Crystal; Symmetry; Case; Theory; Volume [Å³ per atom]; measured
ZrPtSi; F-43m; -; PET-OMAD-S (machine-learned potential); 18.7; ZrPtSi (Pnma): volume 16.17 Å³/atom (295 K, diffraction)
rock-salt LiCl; Fm-3m; at 5 GPa; PBE+D3; 14.8; LiCl (Fm-3m) at ambient pressure: volume 17.00 Å³/atom (diffraction)
KI; Fm-3m; -; DFT-PBE; 45.8; volume 43.78 Å³/atom (diffraction)
Al3AsSb2; P3m1; +3% uniaxial strain along [0001]; PET-OMAD-S (machine-learned potential); 27.4; -